At the rVV10 level, Hf2SnS2Se4 in P3m1 (-3% biaxial strain in the (0001) plane) shows a volume of 24.1 Å³ per atom.

According to DFT-PBEsol, L12 Pd3V (+0.8% biaxial strain in the (111) plane) (remark: not the ground state) has a volume of 14.3 Å³ per atom. Measurements on unstrained Pd3V (I4/mmm) find a volume of 14.34 Å³/atom (diffraction).

According to DFT-PBEsol, BeO in Fm-3m has a volume of 5.9 Å³ per atom. Experimentally, BeO (P63mc) has a volume of 6.90 Å³/atom (diffraction).

According to PET-MAD-S 1.6 (machine-learned potential), WC-type MoP has a volume of 14.4 Å³ per atom. In the lab, it shows a volume of 14.35 Å³/atom (diffraction).

At the DFT (LDA) level, Ga3InTeSe3 in Cm shows a volume of 26.0 Å³ per atom.

According to r2SCAN+D3(BJ), AlN in P42/mnm has a volume of 10.7 Å³ per atom. Experiment gives AlN (P63mc) a volume of 10.43 Å³/atom (diffraction).

According to DFT (r2SCAN), ordered InP0.5Sb0.5 in Cm has a volume of 30.1 Å³ per atom.

At the DFT-PBEsol level, ScZrLa2Ge2 in Immm (at 2 GPa) shows a volume of 23.9 Å³ per atom.

According to WC, SnInCu in R-3m has a volume of 21.5 Å³ per atom.

At the DFT-PBEsol level, Ru3ScC in Pm-3m shows a volume of 13.1 Å³ per atom.

At the DFT (r2SCAN) level, Fe4HfSi3 in P4/mmm (-2% biaxial strain in the (001) plane) shows a volume of 11.1 Å³ per atom.

At the N12 level, PbSn2Ir3 in R32 shows a volume of 19.7 Å³ per atom.

According to optB88-vdW, TiWSi3C5 in P3m1 has a volume of 11.6 Å³ per atom.

At the MACE-MPA-0 (machine-learned potential) level, W3TaTi2 in P3m1 shows a volume of 16.5 Å³ per atom.

According to MACE-MPA-0 (machine-learned potential), Sc2CrMn2Fe in C2/m has a volume of 14.5 Å³ per atom.

According to DFT (r2SCAN), Co6TiZr2Sc3 in Cmmm (-1.2% biaxial strain in the (001) plane) (remark: doubtful) has a volume of 15.3 Å³ per atom.

At the MACE-MPA-0+D3(BJ) (machine-learned potential) level, SnIn2TeO8 in Cmmm (at 6 GPa) shows a volume of 12.2 Å³ per atom.

At the DFT (LDA) level, AlPd6Ta in P4/mmm shows a volume of 14.3 Å³ per atom.

According to DFT-PBEsol, Zn2CdBeS4 in R3m has a volume of 19.2 Å³ per atom.

According to AM05, Na3TaSe2S2 in Fmm2 has a volume of 30.6 Å³ per atom.

At the DFT (r2SCAN) level, TiCoGe in P-62m (+2.4% biaxial strain in the (0001) plane) (remark: doubtful) shows a volume of 13.7 Å³ per atom.

At the SevenNet-l3i5 (machine-learned potential) level, KGaGeSeS3 in P1 shows a volume of 29.1 Å³ per atom.

According to DFT-PBEsol, GaAlSSe2 in Cc has a volume of 27.0 Å³ per atom.

At the DFT (r2SCAN) level, Li2KP in Pmmn shows a volume of 21.5 Å³ per atom.

According to hybrid DFT (HSE06), Al2Cu2Te2SeS in P1 has a volume of 23.7 Å³ per atom.

At the PET-MAD-S 1.6 (machine-learned potential) level, Mg2SrAsP in P3m1 (1 + 1 superlattice) shows a volume of 24.1 Å³ per atom.

According to vdW-DF3-opt1, As4Se3 in R-3m (at 4.5 GPa) has a volume of 20.8 Å³ per atom.

At the HSEsol+SOC level, BiVNb2 in P4/mmm shows a volume of 17.9 Å³ per atom.

According to DFT-PBEsol, CuRuBaGe2 in I-4m2 has a volume of 20.5 Å³ per atom.

According to DFT-PBEsol, Cd2ZnMgTe4 in Cm (+3% biaxial strain in the (010) plane) has a volume of 33.4 Å³ per atom.

According to DFT (r2SCAN), Ta2RbNaS4 in P-3m1 has a volume of 19.3 Å³ per atom.

At the PET-OMat-S (machine-learned potential) level, Sn2YZn in I4/mmm shows a volume of 23.6 Å³ per atom.